Simulation summary

Formula; Space group; Method; Result; measured
LiAl7; Fm-3m; r2SCAN; mean atomic volume 16 Å³/atom; -
orthorhombic AuPO3; C222_1; vdW-DF3-opt2; mean atomic volume 15 Å³/atom; -
monoclinic lithium zinc germanate; Pc; r2SCAN; mean atomic volume 11 Å³/atom; -
triclinic Tl3MoO4(HTeO3)·2H2O; P1; r²SCAN+rVV10; "density 5.83 g cm⁻³; energy above the lowest-energy combination of other phases 54 meV per atom; cohesive energy (E_coh) 4.02 eV/atom"; -
orthorhombic strontium niobium oxynitride; Ima2; r2SCAN; magnetic moment 0.0 Bohr magnetons per atom; -
orthorhombic Ba2PdPt; Pmma; PBEsol; intrinsic resistivity at 300 K 41 μΩ·cm; -
CaCuSb; P63/mmc; HSE06; calculated band gap 0.3 eV; -
Ta2Ni3S8; Pbam; r2SCAN; mean atomic volume 19 Å³/atom; volume 18.10 Å³/atom (diffraction)